| Crystal | Symmetry | Method | Result | lab value |
|---|---|---|---|---|
| ZnWO4 | P2/c | r²SCAN | volume per atom 10.9 A^3/atom | volume 11.07 Å³/atom (293 K, diffraction) |
| ZrSBr | F-43m | r²SCAN | net spin moment 0.00 μB per atom | - |